Simulation summary

- Rh5Ga2Ge (Pbam): DFT-r2SCAN density 10.93 g/cc, decomposition energy (negative if stable) -26 meV/atom, E<sub>coh</sub> 5.14 eV/atom, electronic density of states at the Fermi level N(E<sub>F</sub>) 0.45 per eV per atom
- Y<sub>3</sub>AsS<sub>2</sub> (Immm): RPBE DFT-RPBE adsorption energy E<sub>ads</sub> of H 0.32 eV, RPBE-calculated adsorption energy E<sub>ads</sub> for OH -1.23 eV, RPBE-calculated ΔE<sub>ads</sub>(H) − ΔE<sub>ads</sub>(OH) 1.55 eV
- Nb3Ni3Ga2 (Cmcm), (131) surface, no spin: DFT-r2SCAN work function 4.42 eV
- lithium manganese nitride Li<sub>2</sub>MnN<sub>2</sub> (Ibam): r2SCANh calculated E<sub>gap</sub> 1.53 eV
- GeS3 (P21/m): r2SCAN+rVV10 magnetic moment 0.00 Bohr magnetons per atom
- K4OBr2 (I4/mmm): r2SCAN+rVV10 magnetic moment 0.00 Bohr magnetons per atom
- HfAs (Cmcm): DFT-r2SCAN cell volume per atom 19.3 Å3/atom
- Ti<sub>3</sub>CSb(010) (Cmcm): RPBE adsorption energy of intact H<sub>2</sub> (RPBE) -0.15 eV
- ScCo<sub>3</sub> intermetallic (Pm-3m): DFT-r2SCAN formation enthalpy -0.02 eV/atom
- cerium hafnium nitride CeHf<sub>2</sub>N<sub>4</sub> (Cmcm): DFT-r2SCAN magnetic moment 0.00 Bohr magnetons per atom
- trirutile iron tellurate: r2SCAN+U cell volume per atom 10.8 Å3/atom; vs measured: volume = 10.69 Å³/atom (diffraction)
- Eu4In2N (I41/amd), (112) surface: DFT-r2SCAN E<sub>surf</sub> 0.74 J/m²